At the DFT-PBE level, ordered In0.4Ga0.6Sb [C2, no. 5] shows a lowest zone-centre optic mode frequency (negative when imaginary) of 53.38 cm^-1. According to DFT-PBEsol, K3Mo2O7Cl [P63/mmc] (remark: doubtful) has a direction-averaged hole mass mh (harmonic mean) of 8.358 m0. At the DFT-PBEsol level, Pb2SbVO6 [Amm2] shows a density of states within about 0.2 eV of the Fermi energy of 0.294 states/eV per atom and a spin polarization P close to the Fermi level of 83.19 %. At the DFT-PBE level, wurtzite BeTe (-2.4% biaxial strain in the (0001) plane) shows a static dielectric constant κ of 8.3. According to PET-OMat-S (machine-learned potential), CoAgAl2 intermetallic [P4/mmm, no. 123] (-3% biaxial strain in the (001) plane) has a cell volume per atom of 13.9 Å3/atom. At the RPBE level, BiSn [Fm-3m] (-1% uniaxial strain along [110]) (remark: doubtful: the k-mesh, or the interpolation on it, may be too coarse) shows a density of states within about 0.2 eV of the Fermi energy of 0.635 states/eV per atom and an avg. Fermi velocity vF of 12.39 10⁵ m/s. At the DFT-r2SCAN level, Si3CSn2 [P3m1] (+3% biaxial strain in the (0001) plane) shows a strain energy Es of 20.68 meV atom⁻¹ and an avg. in-plane stress (+ = tension) of 5.041 GPa. At the DFT (LDA) level, Tl2MgZnH6 [Fm-3m] (+2.4% biaxial strain in the (110) plane, other dimensions held) (remark: doubtful) shows a direction-averaged hole mass mh (harmonic mean) of 0.668 m0. According to DFT-PBEsol, the mercury indium gallium telluride HgInGaTe4 [Aem2, no. 39] has an energy per atom referenced to the I-4 atomic arrangement of 15.33 meV atom⁻¹. At the DFT-PBEsol level, the aluminum gallium selenide AlGaSe3 [C2/m, no. 12] shows a formation energy per atom of -0.57 eV per atom. At the MACE-MPA-0 (machine-learned potential) level, Nb5SiC6 [P31m, no. 157] shows a lowest zone-centre optic mode frequency (negative when imaginary) of 125.2 cm^-1. At the DFT-r2SCAN level, BaCaZrTiO6 [F-43m] (remark: doubtful: it includes the strain energy of another functional's geometry) shows a formation energy per atom of -3.47 eV per atom. According to DFT-PBE, the cesium lead iodide CsPbI3 [Pm-3m, no. 221] has a computed minimum vertical band gap of 1.203 eV. According to DFT-PBE, YVCoAg [Amm2] has a density of states within about 0.2 eV of the Fermi energy of 0.678 states/eV per atom and an avg. Fermi velocity vF of 1.961 10⁵ m/s. At the PET-OMat-S (machine-learned potential) level, ordered AlAs0.875P0.125 [Pmm2, no. 25] shows a Debye characteristic temperature from elastic data of 396.7 K. According to MACE-MPA-0 (machine-learned potential), stannite-type Cu2ZnGeSe4 (+1% biaxial strain in the (001) plane) has a cell volume per atom of 22.8 Å3/atom. In the lab, unstrained Cu2ZnGeSe4 (I-42m) shows a volume of 21.73 Å³/atom (diffraction). At the PET-OMat-S (machine-learned potential) level, Ag4CuInSn2 intermetallic [Pm, no. 6] shows a bulk modulus B of 62 GPa. According to DFT-HSE06, an atomically thin sheet of TlGaSSe has a computed minimum vertical band gap of 1.927 eV. At the DFT-PBE level, the lithium aluminum sulfide LiAlS2 [P3m1, no. 156] (on the lattice of LiGaS2) shows a density of states within about 0.4 eV of the Fermi energy of 0.296 states/eV per atom. At the DFT-PBE level, ordered Hf0.5Ti0.5N [P4/mmm, no. 123] (+1% biaxial strain in the (100) plane) shows a density of states within about 0.2 eV of the Fermi energy of 0.410 states/eV per atom and an avg. Fermi velocity vF of 7.347 10⁵ m/s. According to optB88-vdW, AuIn2 [Fm-3m] has a cell volume per atom of 25.0 Å3/atom. When it is measured, the volume is 22.91 Å³/atom (diffraction). At the DFT-PBEsol level, ordered AlAs0.5Sb0.5 [P3m1, no. 156] (-2% biaxial strain in the (0001) plane) (remark: without LO-TO splitting) shows a highest optical phonon frequency at Γ of 364 cm^-1. According to DFT (LDA), SnSi2CGe2 [Imm2, no. 44] (+2% biaxial strain in the (001) plane, other dimensions held) (remark: doubtful: the k-mesh, or the interpolation on it, may be too coarse) has a density of states within about 0.2 eV of the Fermi energy of 0.216 states/eV per atom. At the DFT-PBEsol level, the iron silicide Fe3Si [Fm-3m, no. 225] shows a calculated density of 7.573 g/cc, a mean distance to the closest neighbouring atom of 2.406 Å, a cell length a of 5.557 Å and an average nearest-neighbor distance at the 8-coordinate Si site of 2.406 Å. When it is measured, the density is 7.182 g/cm³ (D0_3, X-ray) and a = 5.64 Å. According to PBE+D3(BJ), GaBNAs [P-6m2, no. 187] has a computed energy band gap of 0.64 eV. According to DFT (LDA), NbReS2Se2 [P-6m2, no. 187] has a computed energy band gap of 0.00 eV. At the DFT-PBEsol level, the silver sulfide Ag2S [Cmcm, no. 63] (-1% biaxial strain in the (001) plane) shows a cell volume per atom of 19.3 Å3/atom. When unstrained Ag2S (P21/c) is measured, the volume is 18.95 Å³/atom (diffraction). According to DFT-r2SCAN, the cadmium gallium oxide Cd2Ga2O5 [P-3m1, no. 164] (at 2 GPa) has a computed energy band gap of 1.16 eV. At the HSEsol level, the manganese bromide MnBr2 [C2/m, no. 12] shows a largest local magnetic moment (spin contribution) of 4.547 μB. In experiments on MnBr2 (trigonal, P-3m1), the ordered moment is 5 μB (for Mn, 1.35 K). According to DFT-PBE, TiNbC2 [P4/mmm] has a Debye characteristic temperature from elastic data of 852.4 K. At the DFT-r2SCAN level, SiO2 [Fddd, no. 70] (+1% biaxial strain in the (001) plane, other dimensions held) shows a direction-averaged hole mass mh (harmonic mean) of 2.402 m0. According to CHGNet 0.3.0 (machine-learned potential), NaBaNbBiO6 [F-43m, no. 216] (at 8 GPa) has a cell volume per atom of 14.4 Å3/atom.